First-principles data

Within r2SCAN, MnFeCo2 [Fm-3m] is found to have a largest local moment of 3.14 μB, a saturation magnetic polarisation J_s of 2.31 T, a Fermi-level spin polarization magnitude of 28 % and a magnetic energy difference ΔE = E_other − E_FM (lowest-energy other order) of 244 meV per magnetic atom.
K3OCl [Pnma] was studied in HSE06, where its theoretical band gap E_g equals 2.4 eV.
skutterudite Sn₃Co₂Se₃ was studied in r2SCAN, where its shear modulus of elasticity equals 61 GPa and its Young modulus equals 150 GPa.
Within r2SCAN+rVV10 with independent particles and HSE06's gap, at long wavelengths, tetragonal InMg₂AgTe₄ [I4̄2m] (gap: HSE06, wavelength: 589, thickness: 500) is found to have a static refractive index in the independent-particle approximation of 2.57 and an IPA birefringence Δn(0) in the static limit of 0.029.
The (110) face of chalcopyrite SnZnP₂ [I4̄2d] was studied in r2SCAN+rVV10, where its ionisation energy equals 5.4 eV. In the lab, SnZnP2 (I-42d) shows an ionisation energy of 5.2 eV.
monoclinic Pb₂AuSr₂ [C2/m] was studied in r2SCAN, where its formation energy per atom equals -0.7 eV atom⁻¹.
tetragonal Bi₂LaO₄Cl [P4/mmm] was studied in G0W0 from HSE06, where its min. E_g^dir (G0W0, HSE06 start) equals 3.24 eV and its E_g^dir − E_g (HSE06+G0W0) equals 0.39 eV. When Bi2LaO4Cl (P21/c) is measured, the band gap is 2.79 eV (powder, optical absorption edge).
monoclinic Cd₅OS₄ [P2₁] (start: HSE06) was studied in G0W0 from HSE06, where its min. E_g^dir (G0W0, HSE06 start) equals 2.41 eV and its E_g^dir − E_g (HSE06+G0W0) equals 0.00 eV.